- tetragonal Cs<sub>3</sub>RbS<sub>2</sub> in P-4m2, #115: PBEsol (remark: without LO-TO splitting) top zone-centre optical mode 176 1/cm
- monoclinic LuScGe<sub>2</sub>O<sub>7</sub> in C2, #5, on the lattice of LaScGe2O7: PBEsol (remark: without LO-TO splitting) top zone-centre optical mode 850 1/cm
- wolframite-type nickel molybdate, -2% biaxial strain in the (010) plane: HSE06 (remark: not the ground state; without LO-TO splitting) top zone-centre optical mode 917 1/cm [observed: unstrained NiMoO4 (P2/c): highest zone-centre phonon = 852 cm⁻¹ (polycrystal, 295 K, Raman spectroscopy)]
- tetragonal B<sub>2</sub>CTe in I-42d, #122: PET-OMAD-S (machine-learned potential) (remark: without LO-TO splitting) top zone-centre optical mode 864 1/cm
- orthorhombic HgZn<sub>3</sub>Se<sub>3</sub>Te in Pmm2, #25: PBEsol (remark: without LO-TO splitting) top zone-centre optical mode 216 1/cm
- tetragonal KMg<sub>4</sub>SbBi<sub>2</sub> in P4/mmm, #123, +1.6% uniaxial strain along [001]: r2SCAN (remark: without LO-TO splitting) top zone-centre optical mode 268 1/cm
- CaY2S3O in Cm: SevenNet-0 (machine-learned potential) (remark: without LO-TO splitting) top zone-centre optical mode 370 1/cm
- monoclinic AgInSe<sub>2</sub>O<sub>8</sub> in C2/m, #12: PBEsol (remark: without LO-TO splitting) top zone-centre optical mode 907 1/cm
- hexagonal iron monosilicide in P6/mmm, #191, on the lattice of FeGe: HISS (remark: doubtful; without LO-TO splitting) top zone-centre optical mode 349 1/cm [observed: unstrained FeSi (cubic B20, P213): highest zone-centre phonon = 454 cm⁻¹ (single crystal, 4 K, far-infrared reflectivity)]
- hexagonal CSi<sub>3</sub> in P-6m2, #187, +1.5% biaxial strain in the (0001) plane: GFN1-xTB (tight binding) (remark: without LO-TO splitting) top zone-centre optical mode 673 1/cm
- cubic Li<sub>6</sub>PO<sub>5</sub>F in F-43m, #216: r2SCAN (remark: without LO-TO splitting) top zone-centre optical mode 1052 1/cm
- NiAl3 in C2/m, +1% uniaxial strain along [100]: MEAM (force field) (remark: without LO-TO splitting) top zone-centre optical mode 401 1/cm
- cubic Cs<sub>2</sub>AgRhCl<sub>6</sub> in Fm-3m, #225: PET-OMat-S (machine-learned potential) (remark: without LO-TO splitting) top zone-centre optical mode 278 1/cm
- trigonal In<sub>2</sub>GaP<sub>3</sub> in P3m1, #156: r2SCAN (remark: without LO-TO splitting) top zone-centre optical mode 363 1/cm
- indium antimonide, +2% uniaxial strain along [110]: PBEsol (remark: without LO-TO splitting) top zone-centre optical mode 173 1/cm [observed: unstrained InSb (F-43m): highest zone-centre phonon = 179.5 cm⁻¹ (300 K, THz-TDS and far-FTIR reflectivity)]
- HP-bismuth(III) oxide, +1.6% biaxial strain in the (0001) plane, other dimensions held: r2SCAN (remark: without LO-TO splitting) top zone-centre optical mode 563 1/cm
- orthorhombic Ba<sub>2</sub>WO<sub>5</sub> in Pnma, #62, +3% uniaxial strain along [001]: PBEsol (remark: without LO-TO splitting) top zone-centre optical mode 828 1/cm
- NaBaHgSb in F-43m: PBEsol (remark: doubtful: two programs disagree under PBEsol; without LO-TO splitting) top zone-centre optical mode 124 1/cm
- Zn4S3Te in Amm2: PET-MAD-S 1.6 (machine-learned potential) (remark: without LO-TO splitting) top zone-centre optical mode 303 1/cm
- MgSnO2 in I4mm: LDA (remark: without LO-TO splitting) top zone-centre optical mode 592 1/cm
- monoclinic SbGa<sub>3</sub>NAs<sub>3</sub> in Pm, #6: PBEsol (remark: without LO-TO splitting) top zone-centre optical mode 559 1/cm
- tetragonal Ga<sub>2</sub>GeSe in I-42d, #122, at 6 GPa: MACE-MPA-0+D3(BJ) (machine-learned potential) (remark: without LO-TO splitting) top zone-centre optical mode 302 1/cm
- orthorhombic Ag<sub>2</sub>ZnIn in Cmmm, #65: MACE-MPA-0 (machine-learned potential) (remark: without LO-TO splitting) top zone-centre optical mode 153 1/cm
- K2PbSe2O8 in R-3m: PBEsol (remark: without LO-TO splitting) top zone-centre optical mode 876 1/cm
- tetragonal BaCo<sub>2</sub>Ge<sub>2</sub> in I4/mmm, #139: PBEsol (remark: without LO-TO splitting) top zone-centre optical mode 305 1/cm
- monoclinic Cu<sub>2</sub>HgSiSe<sub>2</sub>Te<sub>2</sub> in C2, #5: PET-MAD-S 1.6 (machine-learned potential) (remark: without LO-TO splitting) top zone-centre optical mode 376 1/cm
- monoclinic HgCdSe<sub>2</sub> in Cm, #8, on the lattice of HgCdS2: r2SCAN (remark: without LO-TO splitting) top zone-centre optical mode 236 1/cm
- ReB2-type ruthenium diboride, -1% uniaxial strain along [0001]: PET-OMAD-S (machine-learned potential) (remark: without LO-TO splitting) top zone-centre optical mode 721 1/cm
- orthorhombic KLiO in Cmce, #64: HSE06 (remark: without LO-TO splitting) top zone-centre optical mode 669 1/cm
- tetragonal Ti<sub>2</sub>CoIr<sub>2</sub>CuGa<sub>2</sub> in P-4m2, #115: MACE-MPA-0 (machine-learned potential) (remark: without LO-TO splitting) top zone-centre optical mode 272 1/cm
- TiPtZn in Cmcm: HSE03 (remark: without LO-TO splitting) top zone-centre optical mode 268 1/cm
- CrB-type YGe, -0.8% biaxial strain in the (001) plane: HSEsol (remark: without LO-TO splitting) top zone-centre optical mode 225 1/cm